DFT results

[HSE06@PBE] BaPdF4 (I4/mcm) (remark: doubtful): computed widest band gap in the vicinity of the Fermi level = 3.438 eV
[r²SCAN] Pd4Au3Ag2In3 (Imm2): cell length a = 4.158 Å, unit cell dimension b = 12.34 Å, lattice parameter c = 8.040 Å
[vdW-DF-cx] HfZrSnSe6 (P3m1), As on the Se site (site 6 of 6), sublattice concentration 1/24 (remark: doubtful: it includes the strain energy of another functional's geometry): substitutional energy = 1.93 eV
[GGA-PBE] HfPtSi2 (Pmc21), Au on the Pt site, doped with 25% gold, biaxially strained by -1.2% in the ordered crystal's own (010) plane: cell length a = 3.120 Å, unit cell dimension b = 6.953 Å, lattice parameter c = 6.082 Å, average nearest-neighbor distance at the 6-coordinate dopant site = 2.619 Å, ΔV_atom/V_atom = 0.756 %
[AM05] Hf4Zr6AlVN12 (C2) (remark: doubtful: it includes the strain energy of another functional's geometry): Hf2Zr3VN6–Hf2Zr3AlN6 mixing energy (C2 endmembers as reference) = 4.398 meV atom⁻¹
[GGA-PBEsol] Li3Cl2Br (I4/mmm): GH = 21.99 GPa, Young's modulus (Voigt–Reuss–Hill average) = 54.11 GPa, elastic constant C11 = 63.28 GPa, elastic constant C12 = 17.72 GPa, elastic constant C13 = 19.32 GPa, elastic constant C33 = 62.11 GPa
[LAK] Zr3Ge3N8 (R3), O on the N site (next to 3 Ge), sublattice concentration 1/16 (remark: doubtful: it includes the strain energy of another functional's geometry): substitutional energy = -1.38 eV
[PET-OMat-S (machine-learned potential)] LuF3 (P-3m1), (11-20) surface, 3.9 Å film: surface energy per unit area = 0.16 J/m²
[GGA-PBE] In2Al3N5 (R-3m), Ti on the In site, sublattice concentration 1/8: cell length a = 3.043 Å, lattice parameter c = 37.86 Å, average nearest-neighbor distance at the 6-coordinate dopant site = 2.229 Å, ΔV_atom/V_atom = -1.264 %
[GGA-PBE] Sc3In2AlN6 (C2/m), (100)-oriented surface, d_slab = 13.5 Å: mean nearest-neighbour distance = 2.172 Å, distance between the top and bottom atomic planes of the slab = 11.26 Å, minimum interatomic distance = 2.086 Å
[GGA-PBEsol] germanium telluride, neutral Te vacancy in a sheet, 36-atom host supercell: electron affinity χ = 3.86 eV
[SevenNet-0 (machine-learned potential)] TiCoNiSi6 (I4mm): heat of formation = -0.40 eV per atom
[r²SCAN] S (P3221), Bi substituting for S, 1 in 27 (remark: doubtful: it includes the strain energy of another functional's geometry): substitutional energy = 0.28 eV
[GGA-PBE] MnP-type ZrTe (Pnma), (001) surface, 3.5 Å film: surface energy per unit area = 1.05 J/m²
[GGA-PBE] TiSnSe (P3m1), (11-20)-oriented surface, d_slab = 6.7 Å: near-Fermi-level density of states (DOS, window half-width ≈ 0.2 eV) = 0.762 states/eV per atom
[GGA-PBE] zinc germanate (I-42d), (110)-oriented surface, d_slab = 5.0 Å: computed energy band gap = 2.48 eV [observed: bulk Zn2GeO4 (R-3): band gap 4.4 eV (powder, diffuse reflectance)]